With r2SCAN+rVV10, we obtain for RhAl31Bi16Sb16 (space group C2) a compression modulus of 52 GPa.
With r2SCAN+rVV10, we obtain for In2Mg2Te5 (space group P-3m1, No. 164) a cell volume per atom of 32.3 Å³/atom.
Calculations on α-Bi2O3 with r2SCAN+rVV10 yield a cell volume per atom of 16.3 Å³/atom. When Bi2O3 (P21/c) is measured, the volume is 16.47 Å³/atom (diffraction).
Calculations on Ag2CdGeSeTe3 (space group Cm, No. 8) with the study of doping limits (r2SCAN+rVV10, against HSE06's band edges) yield a CBM energy minus n-type Fermi-level pinning energy of 0.23 eV and a p-type Fermi-level pinning energy above the valence-band maximum of 0.07 eV.
Calculations on CdInSbTe (space group Pmn21) with HSE06+D3 yield a calculated electronic band gap of 1.04 eV.
With DFT (r2SCAN), we obtain for BCa2N (space group Cmcm, No. 63) a cell volume per atom of 16.6 Å³/atom.
With r2SCAN+rVV10, we obtain for Cd2GeP4Sn (space group I-4, No. 82) a cell volume per atom of 23.7 Å³/atom.
With DFT (PBEsol), we obtain for Li6Ag2Sn (space group R-3m) a compression modulus of 38 GPa.